Calculated properties

- cubic Ag2O (space group Pn-3m), +1.5% uniaxial strain along [110]: DFT (PBE) (remark: without LO-TO splitting) ω$_{max}$(Γ) 519 cm-1; vs experiment: unstrained Ag2O (Pn-3m): highest zone-centre phonon = 540 cm⁻¹ (powder, 300 K, far-infrared absorption)
- K$_2$CuAs (space group Cmcm, orthorhombic), under an applied pressure of 3 GPa: DFT (PBE) (remark: without LO-TO splitting) ω$_{max}$(Γ) 286 cm-1
- CsKBr$_2$ (space group P$\bar{3}$m1, trigonal), biaxial ε$_∥$ = -0.75%, (0001) plane: PET-OMat-S (machine-learned potential) (remark: without LO-TO splitting) ω$_{max}$(Γ) 117 cm-1
- Fe9Pt2Ge (space group Cmmm): PET-OMat-S (machine-learned potential) (remark: without LO-TO splitting) ω$_{max}$(Γ) 270 cm-1
- α-GeTe (space group R3m): DFT (PBE) (remark: without LO-TO splitting) ω$_{max}$(Γ) 138 cm-1; vs experiment: highest zone-centre phonon = 127 cm⁻¹ (rhombohedral ferroelectric, Raman scattering)
- ScTaPd$_2$Pb$_2$ (space group R3m, rhombohedral): PET-OMat-S (machine-learned potential) (remark: without LO-TO splitting) ω$_{max}$(Γ) 198 cm-1
- InGaPSb (space group P3m1, trigonal), same cell size and shape as InAlPSb: PET-MAD-S 1.6 (machine-learned potential) (remark: without LO-TO splitting) ω$_{max}$(Γ) 321 cm-1
- CuPt-ordered InGaSb$_2$, +2% [11$\bar{2}$0] uniaxial strain, lateral dimensions fixed: DFT (PBEsol) (remark: without LO-TO splitting) ω$_{max}$(Γ) 198 cm-1
- InGaAlN$_3$ (space group Cm, monoclinic): PET-OMat-S (machine-learned potential) (remark: without LO-TO splitting) ω$_{max}$(Γ) 750 cm-1
- ZnCdSeTe (space group P3m1, trigonal): DFT (PBEsol) (remark: without LO-TO splitting) ω$_{max}$(Γ) 206 cm-1
- SiGe (space group P3m1, trigonal), biaxial ε$_∥$ = -0.75%, (0001) plane: GFN1-xTB (tight binding) (remark: without LO-TO splitting) ω$_{max}$(Γ) 388 cm-1; vs experiment: Si0.5Ge0.5 (diamond-type random alloy, Fd-3m): highest zone-centre phonon = 490 cm⁻¹ (film, 300 K, Raman scattering)
- rock-salt indium nitride (space group Fm$\bar{3}$m, cubic): GFN1-xTB (tight binding) (remark: without LO-TO splitting) ω$_{max}$(Γ) 256 cm-1; vs experiment: InN (F-43m): highest zone-centre phonon = 457 cm⁻¹ (film, Raman scattering)
- NiCoCu2In2 (space group P-6m2): PET-OMat-S (machine-learned potential) (remark: without LO-TO splitting) ω$_{max}$(Γ) 223 cm-1
- CsCl-type VRu, biaxial ε$_∥$ = +2%, (001) plane: DFT-LDA (remark: without LO-TO splitting) ω$_{max}$(Γ) 90 cm-1
- PtNiGeSi (space group Pm, monoclinic): PET-OMat-S (machine-learned potential) (remark: without LO-TO splitting) ω$_{max}$(Γ) 376 cm-1
- CoPtNi2Si4 (space group Pm): GFN1-xTB (tight binding) (remark: doubtful: it relaxed to a cell whose proportions differ from the given one's by over 8%; without LO-TO splitting) ω$_{max}$(Γ) 378 cm-1
- HfTi2N3 (space group Immm): PET-OMat-S (machine-learned potential) (remark: without LO-TO splitting) ω$_{max}$(Γ) 569 cm-1
- LiAg$_7$O$_4$ (space group C2/m, monoclinic): DFT (PBEsol) (remark: without LO-TO splitting) ω$_{max}$(Γ) 811 cm-1
- Y2S2Te (space group I41md): DFT (PBE) (remark: without LO-TO splitting) ω$_{max}$(Γ) 314 cm-1
- HfMoN (space group P3m1, trigonal): DFT (PBEsol) (remark: without LO-TO splitting) ω$_{max}$(Γ) 576 cm-1
- γ-magnesium hydride (space group Pbcn, orthorhombic), input cell of Pbcn symmetry: r2SCAN meta-GGA (remark: without LO-TO splitting) ω$_{max}$(Γ) 1493 cm-1
- In$_3$PSb$_2$ (space group Imm2, orthorhombic): DFT-LDA (remark: without LO-TO splitting) ω$_{max}$(Γ) 311 cm-1
- Ni4AuCuSn2 (space group R-3m): DFT (PBE) (remark: without LO-TO splitting) ω$_{max}$(Γ) 208 cm-1
- Y$_4$AgHg$_2$Cd (space group R$\bar{3}$m, rhombohedral): MACE-MPA-0 (machine-learned potential) (remark: without LO-TO splitting) ω$_{max}$(Γ) 121 cm-1